r2SCAN+D3(BJ) gives monoclinic In₂TeS₄ (C2/m) (-1.5% isotropic strain within the (001) plane) a ΔE vs. the undeformed cell of 1.807 meV per atom and an average in-plane stress (tensile positive) of -0.754 GPa.
PET-OMAD-S (machine-learned potential) gives tetragonal NbTa₂ (I4/mmm) a Hill-averaged shear modulus GH of 21.89 GPa, a Hill-averaged Young's modulus of 62.89 GPa, a stiffness matrix element C11 of 194.0 GPa, a stiffness matrix element C12 of 150.4 GPa, a stiffness matrix element C13 of 150.1 GPa and a stiffness matrix element C33 of 196.4 GPa.
When NiAl (Pm-3m) is measured, the volume is 11.96 Å³/atom (diffraction). DFT-PBEsol predicts that orthorhombic NiAl (Cmmm) has a volume per atom of 14 Å3/atom.
DFT (LDA) gives Ag2CdGeS2Se2 (Fmm2) (remark: doubtful: it includes the strain energy of another functional's geometry) a formation energy per atom of -0.3 eV atom⁻¹.